Calculated properties

orthorhombic ScNiSi3(100) (Cmmm, #65), 3.8 Å thick film; r2SCAN; density of states N(E) averaged over approximately EF ± 0.2 eV 0.568 states/eV per atom
tetragonal AgCu3(001) (P4/nmm, #129), 13.7 Å thick film; LDA; density of states N(E) averaged over approximately EF ± 0.2 eV 0.281 states/eV per atom
CoPd, (10-10)-oriented slab, ≈9-Å-thick layer, film plane {211} in the underlying cubic frame, outermost Pd exchanged for Ir; HSE06; density of states N(E) averaged over approximately EF ± 0.2 eV 0.340 states/eV per atom; DOS spin polarization near EF -29.45 %; largest on-site spin moment 2.276 Bohr magnetons
NpS (Fm-3m); PBEsol; density of states N(E) averaged over approximately EF ± 0.2 eV 3.026 states/eV per atom; Fermi velocity averaged over the Fermi surface 1.138 10⁵ m/s; DOS spin polarization near EF 78.59 %; largest on-site spin moment 3.281 Bohr magnetons [measured: ordered moment = 0.7 μB (for Np)]
orthorhombic HfTiAuN(001) (Cmcm, #63), 8.6 Å thick film; r2SCAN; density of states N(E) averaged over approximately EF ± 0.2 eV 0.498 states/eV per atom
tetragonal Pt7AlGe2(100) (I4/mmm, #139), 7.9 Å thick film; r2SCAN; density of states N(E) averaged over approximately EF ± 0.2 eV 0.520 states/eV per atom
tetragonal Y4AgIn(110) (P4/mmm, #123), 10.0 Å thick film; LDA; density of states N(E) averaged over approximately EF ± 0.2 eV 1.320 states/eV per atom
orthorhombic La2IrPd(010) (Amm2, #38), 7.9 Å thick film; PBEsol; density of states N(E) averaged over approximately EF ± 0.2 eV 0.775 states/eV per atom
rhombohedral Y2Pt6P (R-3m, #166); HSE06; density of states N(E) averaged over approximately EF ± 0.2 eV 0.275 states/eV per atom
tetragonal Co3Pt5(110) (P4/mmm, #123), 3.8 Å thick film; HSE06 (remark: doubtful: the cells may be in different spin or electronic states, so their differences needn't come from the stated change); density of states N(E) averaged over approximately EF ± 0.2 eV 0.413 states/eV per atom; DOS spin polarization near EF -34.02 %; largest on-site spin moment 2.538 Bohr magnetons
tetragonal V4MoPt5(101) (P4/mmm, #123), 10.6 Å thick film; r2SCAN (remark: doubtful: the cell isn't fully relaxed); density of states N(E) averaged over approximately EF ± 0.2 eV 0.783 states/eV per atom; DOS spin polarization near EF 12.31 %; largest on-site spin moment 1.944 Bohr magnetons
tetragonal MnFeCoNi(100) (I-4m2, #119), 3.5 Å thick film; PBEsol; density of states N(E) averaged over approximately EF ± 0.2 eV 1.252 states/eV per atom; DOS spin polarization near EF -58.43 %; largest on-site spin moment 3.828 Bohr magnetons
CrB-type NbB(100) (Cmcm, #63), 8.2 Å thick film; optB88-vdW; density of states N(E) averaged over approximately EF ± 0.2 eV 0.573 states/eV per atom
BaAuAl2Ge (I4mm), (100) surface, 6.6 Å film; r2SCAN; density of states N(E) averaged over approximately EF ± 0.2 eV 0.436 states/eV per atom
HfTa3C2As2 (P3m1), (11-20) surface, 5.0 Å film; HSE06; density of states N(E) averaged over approximately EF ± 0.2 eV 0.416 states/eV per atom
orthorhombic V2Ru2Ga(001) (Cmcm, #63), 8.3 Å thick film; MS-PBEl; density of states N(E) averaged over approximately EF ± 0.2 eV 0.794 states/eV per atom
orthorhombic Hf3Zr6N(110) (Cmc21, #36), 8.3 Å thick film; HSE03; density of states N(E) averaged over approximately EF ± 0.2 eV 0.766 states/eV per atom
tetragonal MoIr2Co(100) (I4/mmm, #139), 5.7 Å thick film; r2SCAN; density of states N(E) averaged over approximately EF ± 0.2 eV 1.098 states/eV per atom; DOS spin polarization near EF 0.05 %; largest on-site spin moment 2.066 Bohr magnetons
tetragonal YTiIr2Al(100) (I-4m2, #119), 8.0 Å thick film; PBEsol; density of states N(E) averaged over approximately EF ± 0.2 eV 0.841 states/eV per atom
La2SnSe5, (100)-oriented slab, thickness t ≈ 12 Å (ordered-cell indices); HSE06; density of states N(E) averaged over approximately EF ± 0.2 eV 0.087 states/eV per atom
tetragonal YCo2Ge2(100) (I4/mmm, #139), 7.8 Å thick film; vdW-DF3-opt1; density of states N(E) averaged over approximately EF ± 0.2 eV 0.879 states/eV per atom
CaMgCu (Pbcm), (100) surface, 17.1 Å film; r2SCAN; density of states N(E) averaged over approximately EF ± 0.2 eV 0.553 states/eV per atom
CaRh2Ge2 (I4/mmm), (100) surface, 6.2 Å film; PBEsol; density of states N(E) averaged over approximately EF ± 0.2 eV 0.600 states/eV per atom
cubic WAu (Pm-3m, #221); r2SCAN; density of states N(E) averaged over approximately EF ± 0.2 eV 1.188 states/eV per atom; Fermi velocity averaged over the Fermi surface 3.828 10⁵ m/s